First-principles data

HSE gives CaMg2N2 (P-3m1) a computed smallest valence-to-conduction band separation at the same k-point of 3.25 eV. When it is measured, the band gap is 3.2 eV (trigonal P-3m1, powder, 300 K, diffuse reflectance).

r²SCAN+rVV10 predicts that half-Heusler ZrPdSn has a net spin moment of 0.00 μB per atom.

r²SCAN gives the (01$\bar{1}$2) facet of K$_{4}$Zr$_{5}$O$_{12}$ (P$\bar{3}$m1, No. 164) a γ$_{surf}$ of 1.10 J/m².

GGA-PBEsol gives Pd5PbAs (P4/mmm) a modulus of rigidity (G) of 41 GPa and an E of 112 GPa.

HSE predicts that YSc(BO$_{3}$)$_{2}$ (R$\bar{3}$, No. 148) has a computed smallest valence-to-conduction band separation at the same k-point of 6.61 eV.

r²SCAN predicts that dolomite-type BaTi(BO$_{3}$)$_{2}$ has a bulk elastic modulus of 106 GPa.

r²SCAN+U gives the (110) facet of NaDyTi$_{2}$O$_{6}$ (Pmn2$_{1}$, No. 31) a γ$_{surf}$ of 1.33 J/m².

r²SCAN predicts that AlZr4N3 (Pm-3m) has a theoretical density of 6.38 g/cm^3, a ΔE vs. competing phases of 618 meV per atom, a cohesive energy of 6.08 eV atom⁻¹ and a density of states at the Fermi level of 0.31 per eV per atom.

r²SCAN+U predicts that Nd2NiMnO6 (P21/c) (remark: 4f levels left out) has a computed E$_{gap}$ of 1.94 eV.

r²SCAN predicts that Cu₂HgSnTe₃Se (Cm, no. 8) has an E$_{form}$ of -0.22 eV atom⁻¹.

r²SCAN+DMFT at 600 K with a fixed double counting predicts that SrCo4As12 (Im-3) (double counting: fixed, kelvin: 600) has a minimum of the magnetic-ion character at the VBM and at the CBM (DMFT, 0 if gapless or if the gap is set by a wide band) of 0.00 %.

r²SCAN+rVV10 gives Ba2GaSbS5 (Pnma) a bulk elastic modulus of 34 GPa.

r²SCAN+rVV10 predicts that ZnGa$_{2}$O$_{4}$ spinel has an E$_{form}$ of -2.07 eV atom⁻¹.

the RPA on formation and cohesion (on r²SCAN's orbitals) predicts that TiCoPt (P4/nmm, No. 129) has an E$_{coh}$ (RPA) of 5.26 eV atom⁻¹.

r²SCAN predicts that the (331) facet of Al$_{4}$As$_{3}$P (P$\bar{4}$3m, No. 215) (remark: may be polar) has a γ$_{surf}$ of 1.14 J/m².

r²SCAN predicts that LiSiB (P6$_{3}$mc, No. 186) has a mean atomic volume of 10.3 Å³/atom.